{"compound": "MAX-phase InZr2N", "system": "+2% biaxial strain in the (11-20) plane", "method": "r²SCAN", "remark": "without LO-TO splitting", "top zone-centre optical mode [cm^-1]": 510}
{"compound": "HgNiPt4", "space_group": "P4/mmm", "method": "r²SCAN", "a-axis lattice constant [Å]": 2.819, "lattice parameter c [Å]": 11.54, "mass density [g/cc]": 18.83, "⟨d_NN⟩ [Å]": 2.704, "mean interatomic distance between mercury and its 12 nearest neighbouring atoms [Å]": 2.883}
{"compound": "BiSc2S", "space_group": "C2/m", "method": "LDA", "density of states N(E) averaged over approximately E_F ± 0.4 eV [states/eV per atom]": 0.552}
{"compound": "CuLuBaSe3", "space_group": "Cmcm", "method": "optB88-vdW", "remark": "doubtful: it includes the strain energy of another functional's geometry", "ΔH_f [eV atom⁻¹]": -1.63}
{"compound": "RhPt", "space_group": "P-6m2", "method": "r²SCAN", "ab-plane ρ × λ [10⁻¹⁶ Ω m²]": 4.190, "bulk resistivity × MFP, c direction [10⁻¹⁶ Ω m²]": 3.697}
{"compound": "cubic Li3Sb", "method": "r²SCAN", "volume [Å^3/atom]": 17.4, "lab value": "volume 17.64 Å³/atom (diffraction)"}
{"compound": "Cd2Sn2S3Se", "space_group": "Cm", "method": "r²SCAN", "ΔH_f [eV atom⁻¹]": -0.57}
{"compound": "SnIn2Au", "space_group": "I-4m2", "method": "PET-OMat-S (machine-learned potential)", "ΔH_f [eV atom⁻¹]": -0.01}
{"compound": "GaPd2Sc3", "space_group": "P4/mmm", "method": "r²SCAN", "room-temperature resistivity [uOhm cm]": 23.0}
{"compound": "Bi2Pd", "space_group": "I4/mmm", "method": "GGA-PBEsol", "density of states N(E) averaged over approximately E_F ± 0.2 eV [states/eV per atom]": 0.423, "average band velocity magnitude at E_F [10⁵ m/s]": 8.634, "modulus of rigidity (Hill average) [GPa]": 19.36, "Hill-averaged Young's modulus [GPa]": 52.97, "C11 [GPa]": 105.5, "C12 [GPa]": 64.15}
{"compound": "Au3RhHf2", "space_group": "P4mm", "system": "-1% uniaxial strain along [110]", "method": "GGA-PBEsol", "remark": "without LO-TO splitting", "top zone-centre optical mode [cm^-1]": 170}
{"compound": "Cd2ZnC3N6", "space_group": "C2/m", "system": "+2% biaxial strain in the (010) plane, other dimensions held", "method": "r²SCAN", "⟨d_NN⟩ [Å]": 1.507, "d_min(Cd–first shell) [Å]": 2.390, "largest Cd–ligand distance in the first coordination shell [Å]": 2.421}
{"compound": "AlCaAs", "space_group": "I4/mmm", "method": "PET-OMAD-S (machine-learned potential)", "remark": "doubtful: the cell is unstable against strain in DFT", "bulk elastic modulus [GPa]": 55}
{"compound": "ZnSnPb2Se4", "space_group": "Pm", "method": "HISS", "computed direct band gap [eV]": 2.187}
{"compound": "SnCo2Sc", "space_group": "Fm-3m", "system": "at 15 GPa", "method": "GGA-PBEsol", "volume [Å^3/atom]": 13.2, "lab value": "SnCo2Sc (Fm-3m) at ambient pressure: volume 14.81 Å³/atom (diffraction)"}
{"compound": "GeSiC", "space_group": "P3m1", "system": "-3% uniaxial strain along [0001], other dimensions held", "method": "r²SCAN", "⟨d_NN⟩ [Å]": 1.942, "d_min(Ge–first shell) [Å]": 1.944, "largest Ge–ligand distance in the first coordination shell [Å]": 2.030}
{"compound": "ordered Mg0.4Cd0.6S", "space_group": "Imm2", "system": "+2% biaxial strain in the (100) plane", "method": "mTASK", "computed direct band gap [eV]": 3.548}
{"compound": "Na2LiSbSeS3", "space_group": "Cm", "method": "GGA-PBEsol", "hole effective mass (harmonic mean over directions) [m0]": 0.918}
{"compound": "TaAs2", "space_group": "P6222", "method": "GGA-PBEsol", "volume [Å^3/atom]": 16.4}
{"compound": "NiGeN2", "space_group": "P6_3/mmc", "method": "GGA-PBEsol", "remark": "without LO-TO splitting", "top zone-centre optical mode [cm^-1]": 691}
{"compound": "Ga2AlBSb4", "space_group": "P3m1", "method": "rev-vdW-DF2", "volume [Å^3/atom]": 27.2}
{"compound": "In3AlO4Cl4", "space_group": "Fmm2", "method": "r2SCAN+D3(BJ)", "electron effective mass m* [m0]": 0.37}
{"compound": "GaFe3", "space_group": "Immm", "method": "r²SCAN", "density of states N(E) averaged over approximately E_F ± 0.2 eV [states/eV per atom]": 0.480, "average band velocity magnitude at E_F [10⁵ m/s]": 4.683, "spin polarization ratio near the Fermi energy [%]": -35.42, "highest spin magnetic moment among all atomic sites [μB]": 2.732, "lab value": "GaFe3 (Fm-3m): ordered moment 1.7 μB (for Fe)"}
{"compound": "K2AcAlSe4", "space_group": "P2/m", "method": "HSE06", "computed electronic band gap [eV]": 1.53}
{"compound": "AlZr5", "space_group": "Cmmm", "method": "PET-OMat-S (machine-learned potential)", "lowest optical phonon frequency at Γ (imaginary shown as negative) [cm^-1]": 100.3}
{"compound": "HgZn3TeSe3", "space_group": "Pm", "method": "GGA-PBEsol", "lowest optical phonon frequency at Γ (imaginary shown as negative) [cm^-1]": 28.73}
{"compound": "CuInCl4", "space_group": "I-4", "method": "vdW-DF-cx", "volume [Å^3/atom]": 25.3}
{"compound": "Ti6SiAs", "space_group": "Pm-3", "method": "GGA-PBEsol", "Poisson's ratio (Voigt–Reuss–Hill average)": 0.312, "speed of sound (longitudinal, polycrystalline) [km s⁻¹]": 6.394, "aggregate shear-wave velocity V_S [km s⁻¹]": 3.343, "elastic-constant Debye temperature T_D [K]": 450.1}
{"compound": "InZnCsBr4Cl2", "space_group": "C2", "method": "GGA-PBEsol", "static ε_r": 7.9}
{"compound": "AlCuNi2", "space_group": "I4/mmm", "system": "-0.5% biaxial strain in the (001) plane", "method": "mBEEF", "density of states N(E) averaged over approximately E_F ± 0.2 eV [states/eV per atom]": 0.318, "average band velocity magnitude at E_F [10⁵ m/s]": 6.906, "total energy per atom referenced to zero strain [meV per atom]": 0.343, "avg. in-plane stress (+ = tension) [GPa]": -0.945}
{"compound": "Ni5Mo", "space_group": "Cmmm", "system": "at 2 GPa", "method": "HSE06", "density of states N(E) averaged over approximately E_F ± 0.2 eV [states/eV per atom]": 0.449}
{"compound": "Ce2O2Se", "space_group": "P-3m1", "method": "GGA-PBEsol", "lowest optical phonon frequency at Γ (imaginary shown as negative) [cm^-1]": 108.8}